Calculated properties

Within r2SCAN, LaHfNbO6 [P-31c] is found to have a highest lattice vibrational frequency of 728 cm-1, a DOS-weighted average phonon frequency ωav of 338 cm-1, a Debye characteristic temperature from the first moment of the phonon spectrum of 649 K, a maximum phonon gap width Δω_max of 42 cm-1, a ZPE of 62.9 meV atom⁻¹ and a heat capacity per unit mass at constant volume and 298 K of 0.345 J g⁻¹ K⁻¹. VAl10 [Fd-3m, cubic] was studied in r2SCAN, where its highest lattice vibrational frequency equals 440 cm-1, its DOS-weighted average phonon frequency ωav equals 246 cm-1, its Debye characteristic temperature from the first moment of the phonon spectrum equals 471 K, its maximum phonon gap width Δω_max equals 0 cm-1, its ZPE equals 45.7 meV atom⁻¹ and its heat capacity per unit mass at constant volume and 298 K equals 0.753 J g⁻¹ K⁻¹. C15 ThRu2 was studied in r2SCAN, where its highest lattice vibrational frequency equals 240 cm-1, its DOS-weighted average phonon frequency ωav equals 109 cm-1, its Debye characteristic temperature from the first moment of the phonon spectrum equals 210 K, its maximum phonon gap width Δω_max equals 0 cm-1, its ZPE equals 20.4 meV atom⁻¹ and its heat capacity per unit mass at constant volume and 298 K equals 0.168 J g⁻¹ K⁻¹. MgFeRhO4 [P4122, tetragonal] was studied in r2SCAN+U, where its highest lattice vibrational frequency equals 689 cm-1, its DOS-weighted average phonon frequency ωav equals 391 cm-1, its Debye characteristic temperature from the first moment of the phonon spectrum equals 750 K, its maximum phonon gap width Δω_max equals 15 cm-1, its ZPE equals 72.7 meV atom⁻¹ and its heat capacity per unit mass at constant volume and 298 K equals 0.520 J g⁻¹ K⁻¹. Lu5Y3O12 [I212121, orthorhombic] was studied in r2SCAN, where its highest lattice vibrational frequency equals 621 cm-1, its highest LO phonon frequency at Γ equals 621 cm-1, its DOS-weighted average phonon frequency ωav equals 316 cm-1, its Debye characteristic temperature from the first moment of the phonon spectrum equals 605 K, its maximum phonon gap width Δω_max equals 14 cm-1 and its ZPE equals 58.7 meV atom⁻¹. Sr2ScAlO5 [Cmc21, orthorhombic] was studied in r2SCAN, where its highest lattice vibrational frequency equals 820 cm-1, its highest LO phonon frequency at Γ equals 820 cm-1, its DOS-weighted average phonon frequency ωav equals 346 cm-1, its Debye characteristic temperature from the first moment of the phonon spectrum equals 664 K, its maximum phonon gap width Δω_max equals 0 cm-1 and its ZPE equals 64.3 meV atom⁻¹. BaY2F8 [C2/m, monoclinic] was studied in r2SCAN, where its highest lattice vibrational frequency equals 504 cm-1, its highest LO phonon frequency at Γ equals 504 cm-1, its DOS-weighted average phonon frequency ωav equals 247 cm-1, its Debye characteristic temperature from the first moment of the phonon spectrum equals 474 K, its maximum phonon gap width Δω_max equals 0 cm-1 and its ZPE equals 46.0 meV atom⁻¹. Experiment gives BaY2F8 (C2/m) a Debye temperature of 389 K (calorimetric, from specific heat at 1.5-25 K). NiTi4S8 [C2/m, monoclinic] was studied in r2SCAN, where its highest lattice vibrational frequency equals 408 cm-1, its DOS-weighted average phonon frequency ωav equals 236 cm-1, its Debye characteristic temperature from the first moment of the phonon spectrum equals 453 K, its maximum phonon gap width Δω_max equals 0 cm-1, its ZPE equals 43.9 meV atom⁻¹ and its heat capacity per unit mass at constant volume and 298 K equals 0.569 J g⁻¹ K⁻¹. Heusler YPd2Pb [Fm-3m] was studied in r2SCAN, where its highest lattice vibrational frequency equals 162 cm-1, its DOS-weighted average phonon frequency ωav equals 89 cm-1, its Debye characteristic temperature from the first moment of the phonon spectrum equals 171 K, its maximum phonon gap width Δω_max equals 35 cm-1, its ZPE equals 16.6 meV atom⁻¹ and its heat capacity per unit mass at constant volume and 298 K equals 0.192 J g⁻¹ K⁻¹. When it is measured, the Debye temperature is 198 K (calorimetric, specific heat). Rb2K2BeAs2 [R-3m] was studied in r2SCAN+rVV10, where its highest lattice vibrational frequency equals 810 cm-1, its highest LO phonon frequency at Γ equals 810 cm-1, its DOS-weighted average phonon frequency ωav equals 144 cm-1, its Debye characteristic temperature from the first moment of the phonon spectrum equals 275 K, its maximum phonon gap width Δω_max equals 467 cm-1 and its ZPE equals 26.7 meV atom⁻¹. scheelite CaWO4 was studied in r2SCAN, where its highest lattice vibrational frequency equals 929 cm-1, its DOS-weighted average phonon frequency ωav equals 375 cm-1, its Debye characteristic temperature from the first moment of the phonon spectrum equals 719 K, its maximum phonon gap width Δω_max equals 325 cm-1, its ZPE equals 69.7 meV atom⁻¹ and its heat capacity per unit mass at constant volume and 298 K equals 0.389 J g⁻¹ K⁻¹. When CaWO4 (I41/a) is measured, the Debye temperature is 348.1 K (tetragonal, 295 K, from elastic constants, Hill average of measured adiabatic single-crystal elastic constants). Within r2SCAN+rVV10, Ag2ZnSnTeS3 [Cm, monoclinic] is found to have a highest lattice vibrational frequency of 351 cm-1, a highest LO phonon frequency at Γ of 351 cm-1, a DOS-weighted average phonon frequency ωav of 160 cm-1, a Debye characteristic temperature from the first moment of the phonon spectrum of 306 K, a maximum phonon gap width Δω_max of 15 cm-1 and a ZPE of 29.7 meV atom⁻¹.